At the r2SCAN+rVV10 level, MgCd4S5 (space group I-4) shows a volume of 24.4 Å3/atom. According to DFT-r2SCAN, ScTi$_{2}$N$_{2}$ (space group Immm, orthorhombic) has a volume of 12.3 Å3/atom. At the DFT-r2SCAN level, Cu$_{2}$Al$_{2}$Te$_{3}$S (space group C2, monoclinic) shows a volume of 24.8 Å3/atom. At the DFT-HSE06 level, MgB$_{9}$N (space group R$\bar{3}$m, rhombohedral) shows a volume of 7.8 Å3/atom. In the lab, it shows a volume of 7.96 Å³/atom (293 K, diffraction).